{"compound": "NbS2H", "space_group": "R3m", "method": "HSE06+D3(BJ)", "volume [Å³ per atom]": 14.0}
{"compound": "GaS", "space_group": "R-3m", "method": "r²SCAN+D3(BJ)", "volume [Å³ per atom]": 21.5, "lab value": "GaS (P63/mmc): volume = 21.57 Å³/atom (diffraction)"}
{"compound": "Co1 Se2 Zn1", "space_group": "P-4m2, no. 115", "method": "r²SCAN+rVV10", "remark": "not the ground state", "volume [Å³ per atom]": 21.9}
{"compound": "TiTe3", "space_group": "P21/m", "system": "+1.5% uniaxial strain along [100]", "method": "r²SCAN+D3(BJ)", "volume [Å³ per atom]": 27.4}